We ran WC on La2V2C3 (space group C2/m) (on the lattice of La2Cr2C3) and found that its theoretical band-gap energy is 0.00 eV.

We ran RPA@r²SCAN on tetragonal MoCrV2 (space group P4/mmm) and found that its formation energy is -0.06 eV per atom.

We ran PBEsol+SOC on hexagonal rubidium hexafluorouranate(IV) (Rb2UF6) (space group P-62m) and found that its maximum atom-resolved spin moment is 1.559 Bohr magnetons and its largest magnitude of the atomic orbital moment μ_L is 2.911 Bohr magnetons.

When cubic potassium tantalate (KTaO3) (space group Pm-3m) ((110) plane strained biaxially by -1%) is calculated with r²SCAN-L, the mean atomic volume is 12.7 A^3/atom. Experimentally, unstrained KTaO3 (Pm-3m) has a volume of 12.69 Å³/atom (298 K, diffraction).